{"compound": "MgZn3Se3Te(11-20) surface", "space_group": "P3m1", "system": "4.1 Å thick film", "method": "HSE06", "electron affinity [eV]": 2.88}
{"compound": "α-PbO2-type GeO2", "space_group": "Pbcn", "lab value": "GeO2 (P42/mnm): volume = 9.26 Å³/atom (diffraction)", "method": "TM", "volume [Å³ per atom]": 9.3}
{"compound": "MnFeGa12", "space_group": "Amm2", "system": "Al(Ga) (next to 1 Fe and 10 Ga), 1 out of 24", "method": "PET-MAD-S 1.6 (machine-learned potential)", "remark": "doubtful: the cells may differ in a second way, such as a distortion that only some of them made, so their differences needn't come from the stated change", "substitution energy [eV]": -0.29}
{"compound": "Au3In3Sn2", "system": "(110) film, ~10 Å thick ({110} of the parent tetragonal lattice), outermost In replaced by Ag", "method": "OFR2", "work function [eV]": 4.28}
{"compound": "hexagonal TiB2", "system": "Nb(Ti), 12.5% Nb-doped", "method": "r²SCAN", "density of states within about 0.4 eV of the Fermi level [states/eV per atom]": 0.169}
{"compound": "Pd6Al5", "space_group": "Immm", "method": "HSE06", "calculated band gap [eV]": 0.00}
{"compound": "palmierite-type Ba3Nb2O8", "space_group": "R-3m", "method": "HSE06", "calculated widest gap near the Fermi level [eV]": 6.149, "calculated gap between filled and empty levels [eV]": 6.149}
{"compound": "TaNbO5", "space_group": "P2/m", "method": "HSE06", "calculated widest gap near the Fermi level [eV]": 3.219, "calculated gap between filled and empty levels [eV]": 3.219}
{"compound": "EuSe2", "space_group": "Immm", "method": "PBEsol", "lattice constant a [Å]": 4.137, "lattice constant b [Å]": 5.711, "lattice constant c [Å]": 13.05, "density [g/cm³]": 6.677, "mean distance to the nearest neighbour [Å]": 2.712, "mean distance from Se to its nearest neighbour [Å]": 2.628}
{"compound": "MgCd4ZnTe6", "space_group": "P3m1", "system": "Sb substituting for Te (site 5 of 6), 4.17% Sb", "method": "PBEsol+D3", "remark": "doubtful: the moment doesn't fit the electron count, so bands are partly filled on this k-mesh", "net spin moment of the cell [μB]": 0.555, "largest spin moment on one atom [μB]": 0.211}
{"compound": "La4PtNi3", "space_group": "Pmm2", "method": "HISS", "remark": "doubtful: it relaxed to a cell whose proportions differ from the given one's by over 8%", "density of states within about 0.4 eV of the Fermi level [states/eV per atom]": 0.588}
{"compound": "Cd6TeSe5", "space_group": "P1", "method": "MACE-MPA-0 (machine-learned potential)", "highest zone-centre vibration of the computed cell [cm⁻¹]": 178.0, "energy of mixing from CdTe and CdSe in the P3121 structure [meV/atom]": 10.28}